According to GGA-PBEsol, Hf4AlN3 in P63/mmc (+0.5% biaxial strain in the (0001) plane) has an electronic density of states near the Fermi level (within about 0.4 eV) of 0.234 states/eV per atom.

According to PW91, TiSiTaC3 in No. 20 has an electronic density of states near the Fermi level (within about 0.4 eV) of 0.401 states/eV per atom.

At the GGA-PBEsol level, As2GaN3 in No. 6 shows an electronic density of states near the Fermi level (within about 0.4 eV) of 0.126 states/eV per atom.

According to LDA, GeBiInTe4 in No. 3 has an electronic density of states near the Fermi level (within about 0.4 eV) of 0.323 states/eV per atom.

At the GGA-PBE level, LiLaBi2O7 (lithium lanthanum bismuth oxide) in No. 119 ([100], [001] shear strain component = +3.6%) (remark: doubtful) shows an electronic density of states near the Fermi level (within about 0.4 eV) of 0.164 states/eV per atom.

According to revTPSS, L10 PtCo in P4/mmm (remark: not the ground state) has an electronic density of states near the Fermi level (within about 0.4 eV) of 1.196 states/eV per atom and a largest atomic spin magnetic moment of 1.647 Bohr magnetons. Experimentally, it has an ordered moment of 1.7 μB (for Co, on a powder).

At the GGA-PBEsol level, Ti3Nb3Al2C4 (titanium niobium aluminum carbide) in No. 164 ((0001)-plane biaxial strain: +1%) shows an electronic density of states near the Fermi level (within about 0.4 eV) of 0.324 states/eV per atom, an energy difference ΔE with respect to the unstrained lattice of 2.853 meV/atom and an average of the two in-plane principal stresses (tension taken as positive) of 3.436 GPa.

At the WC level, V3Ti3Al2C4 in P3m1 shows an electronic density of states near the Fermi level (within about 0.4 eV) of 0.445 states/eV per atom.

At the GGA-PBEsol level, FePt2Mn intermetallic in No. 47 (uniaxial [010] strain of -2%) shows an electronic density of states near the Fermi level (within about 0.4 eV) of 0.678 states/eV per atom, a largest atomic spin magnetic moment of 3.398 Bohr magnetons, an energy difference ΔE with respect to the unstrained lattice of 3.455 meV/atom and a longitudinal stress in uniaxial tension (+) or compression (−) of -3.949 GPa.

At the PBE+D3(BJ) level, WMo2ReS8 (tungsten molybdenum rhenium sulfide) in No. 25 (uniaxial [001] strain of -1.5%) (remark: doubtful: the average over energy may be far from the value at the Fermi level itself, and can even change the other way) shows an electronic density of states near the Fermi level (within about 0.4 eV) of 0.241 states/eV per atom.

According to GGA-PBE, TiTaSi2 in Pm (at 7.5 GPa) has an electronic density of states near the Fermi level (within about 0.4 eV) of 0.525 states/eV per atom.

According to optB88-vdW, IrNi2Cu intermetallic in No. 47 has an electronic density of states near the Fermi level (within about 0.4 eV) of 1.355 states/eV per atom, a spin polarisation near the Fermi level of -5.70 % and a largest atomic spin magnetic moment of 0.163 Bohr magnetons.

At the r²SCAN level, FePt3Ni2 intermetallic in No. 10 shows an electronic density of states near the Fermi level (within about 0.4 eV) of 0.852 states/eV per atom, a spin polarisation near the Fermi level of -56.76 % and a largest atomic spin magnetic moment of 3.272 Bohr magnetons.

According to PBE+D3(BJ), Ta2Hf3Se8Te2 in No. 156 (at 1.5 GPa) has an electronic density of states near the Fermi level (within about 0.4 eV) of 0.387 states/eV per atom.

At the AM05 level, Hf5TiN6 (hafnium titanium nitride) in No. 123 (uniaxial [100] strain of +2%) shows an electronic density of states near the Fermi level (within about 0.4 eV) of 0.332 states/eV per atom, an energy difference ΔE with respect to the unstrained lattice of 5.090 meV/atom and a longitudinal stress in uniaxial tension (+) or compression (−) of 7.237 GPa.

According to GGA-PBE, FeCr2O4 (iron chromium oxide) in No. 227 ((001)-plane biaxial strain: +2%) (remark: doubtful) has an electronic density of states near the Fermi level (within about 0.4 eV) of 0.428 states/eV per atom and a spin polarisation near the Fermi level of 94.32 %.

According to GGA-PBE, Mo5TiN6 in P-3m1 (on the lattice of Hf5TiN6) has an electronic density of states near the Fermi level (within about 0.4 eV) of 0.797 states/eV per atom.

At the LDA level, TaTiN2 (tantalum titanium nitride) in No. 187 shows an electronic density of states near the Fermi level (within about 0.4 eV) of 0.582 states/eV per atom and a largest atomic spin magnetic moment of 0.000 Bohr magnetons.

At the TPSS level, WTi2SnS8 (tungsten titanium tin sulfide) in No. 12 shows an electronic density of states near the Fermi level (within about 0.4 eV) of 0.377 states/eV per atom.

According to GGA-PBEsol, HfVSn2S8 (hafnium vanadium tin sulfide) in No. 12 has an electronic density of states near the Fermi level (within about 0.4 eV) of 0.374 states/eV per atom, a spin polarisation near the Fermi level of 51.11 % and a largest atomic spin magnetic moment of 0.773 Bohr magnetons.

At the GGA-PBE level, cubic perovskite FeSrO3 (NSP calculation) (remark: doubtful) shows an electronic density of states near the Fermi level (within about 0.4 eV) of 1.192 states/eV per atom.

According to GGA-PBE, rhombohedral Bi in R-3m (remark: doubtful) has an electronic density of states near the Fermi level (within about 0.4 eV) of 0.201 states/eV per atom.

At the r²SCAN level, ordered PtSe1.25Te0.75 in No. 156 shows an electronic density of states near the Fermi level (within about 0.4 eV) of 0.294 states/eV per atom.

According to GFN1-xTB (tight binding), WTiS4 (tungsten titanium sulfide) in No. 74 (at 20 GPa) has an electronic density of states near the Fermi level (within about 0.4 eV) of 0.717 states/eV per atom.